Ce2SbO2 (I4/mmm): calculated and measured properties

Lattice constant c
- calculated, PBEsol: 12.58 Å
- experiment: 13.697 Å (diffraction)

Lattice constant a
- calculated, PBEsol: 3.936 Å
- experiment: 4.012 Å (diffraction)

Volume
- calculated, SevenNet-0 (machine-learned potential): 20.41 Å³/atom
- calculated, r2SCAN: 20.58 Å³/atom
- calculated, PBEsol: 19.49 Å³/atom
- experiment: 22.05 Å³/atom (diffraction)